Calculated properties

Al3PAs2 [I-4m2], uniaxial ε_[100] = -2.25%, ε⊥ = 0; GW (G0W0 from PBE); computed Eg: 1.98 eV
cubic BaSnO3 [Pm-3m], -1.5% biaxial strain in the (111) plane; PBE; computed Eg: 0.65 eV; vs experimental value: unstrained BaSnO3 (cubic perovskite, Pm-3m): band gap 2.99 eV (single crystal, 300 K, optical absorption)
ordered HgS0.5Te0.5 [P3m1]; PBE+rVV10L; computed Eg: 0.00 eV
HfZr4O10 [I4/m]; HSE06@PBE; computed Eg: 5.46 eV
ordered Hf0.5Ti0.5O2 [P-4m2], fixed HfZrO4 cell; GW (G0W0 from PBE); computed Eg: 3.49 eV; vs experimental value: Hf0.5Ti0.5O2 (orthorhombic, Pbcn): optical gap 3.42 eV (film, annealed, indirect allowed transition, XPS Hf:Ti 0.38:0.62, optical absorption)
Zr2PbSiO8 [I-4m2]; PBE0@PBE; computed Eg: 4.60 eV
In2P3 [C2/m]; TPSS; computed Eg: 0.00 eV
InGaZnO4 [R3m], +2% isotropic strain within the (0001) plane; PBE; computed Eg: 1.31 eV; vs experimental value: unstrained InGaZnO4 (R-3m): band gap 3.27 eV (powder, optical gap)